fluorite cadmium fluoride in Fm-3m, -2.25% uniaxial strain along [111], other dimensions held / GW (G₀W₀@HSE06) / calculated bandgap energy: 6.55 eV [observed: unstrained CdF2 (Fm-3m): band gap = 8.0 eV (approximate value)]
Cd-Al compound Cd8Al in I4/mmm / hybrid DFT (HSE06) / calculated bandgap energy: 0.00 eV
magnesium tin selenide (MgSnSe2) in R-3m / GW (G₀W₀@r2SCAN) / calculated bandgap energy: 0.82 eV
rutile germanium dioxide / DFT (LDA) / calculated bandgap energy: 1.91 eV [observed: band gap = 4.68 eV (rutile, 10 K, optical absorption)]
hexagonal vanadium diboride, +1.5% shear strain between [0001] and [1-100] / hybrid DFT (HSE06) / calculated bandgap energy: 0.00 eV [observed: unstrained VB2 (P6/mmm): band gap = 0 eV (a metal, no gap)]
HgIn4As4Se in R3m / HISS / calculated bandgap energy: 0.56 eV
yttrium scandium indium nitride (YScInN3) in P3m1, -1% biaxial strain in the (0001) plane / hybrid DFT (HSE06) / calculated bandgap energy: 2.11 eV
cesium potassium selenide (CsKSe) in F-43m, on the lattice of CsKS / DD-RSH-CAM / calculated bandgap energy: 3.91 eV
Ba-Au-Zn-In compound BaAuZnIn in R3m / HSE12s / calculated bandgap energy: 0.00 eV
GaAlB2Sb4 in Amm2 / hybrid DFT (HSE06) / calculated bandgap energy: 0.47 eV
Hf-Pd-Cd compound HfPd6Cd in P4/mmm / hybrid DFT (HSE06) / calculated bandgap energy: 0.00 eV
Ti-W-Pt compound Ti2WPt in Fm-3m, on the lattice of Ti2WCu / DFT (LDA) / calculated bandgap energy: 0.00 eV
lime (calcium oxide), +4.5% shear strain between [110] and [001] / DFT (r2SCAN) / calculated bandgap energy: 4.10 eV [observed: unstrained CaO (Fm-3m): band gap = 7.0 eV]
BaHN in I4mm / hybrid DFT (HSE06) / calculated bandgap energy: 2.71 eV
SnSSe in I212121 / DFT (PBEsol) / calculated bandgap energy: 1.35 eV [observed: SnSSe (alloy, P-3m1): band gap = 1.59 eV (nanostructure, diffuse reflectance)]
CrZrCN in R3m / PBEsol+DMFT (remark: not the ground state) / calculated bandgap energy: 0.00 eV
TlInSeBr6 in I-4 / GW (G₀W₀@HSE06) / calculated bandgap energy: 3.10 eV
calcium palladium boride (CaPd3B) in P4mm / PBEsol+DMFT / calculated bandgap energy: 0.00 eV
Cu2MgGeTe4 in I-42m / hybrid DFT (HSE06) / calculated bandgap energy: 0.98 eV
scandium lutetium aluminum oxide (ScLu2AlO6) in C2/m, on the lattice of ScIn2AlO6 / DD-r2SCANH / calculated bandgap energy: 6.56 eV
ordered SnSe0.5Te0.5 in R-3m / r2SCAN+SOC (remark: doubtful: so small a gap may close between the k-points) / calculated bandgap energy: 0.09 eV
KZnP in P63/mmc / hybrid DFT (HSE06) / calculated bandgap energy: 1.71 eV
ordered In0.5Al0.5Se in Cc / GW (G₀W₀@HSE06) / calculated bandgap energy: 2.17 eV
scandium carbide (Sc3C2) in R-3c / DFT (PBEsol) / calculated bandgap energy: 0.00 eV
K2Mg2AsSb in P4mm / DD-r2SCANH / calculated bandgap energy: 2.19 eV
ordered Ta0.5Nb0.5MoP2 in Pmm2 / DFT (LDA) / calculated bandgap energy: 0.00 eV
barium lanthanum titanium oxide (BaLaTi2O5) in P4/mmm / hybrid DFT (HSE06) / calculated bandgap energy: 0.00 eV
vanadium gallium fluoride (VGaF6) in R-3, +2.25% biaxial strain in the (0001) plane / hybrid DFT (HSE06) / calculated bandgap energy: 3.70 eV
Cd6S2SeTe3 in P3m1 / hybrid DFT (HSE06) / calculated bandgap energy: 0.86 eV
ordered ScTe0.5Se1.5 in P-4m2 / PBEsol+SOC / calculated bandgap energy: 0.00 eV
SnPbGe2Si8 in P1 / HISS / calculated bandgap energy: 0.92 eV
lead zinc selenide (Pb3Zn2Se5) in R3m / DD-RSH-CAM / calculated bandgap energy: 1.35 eV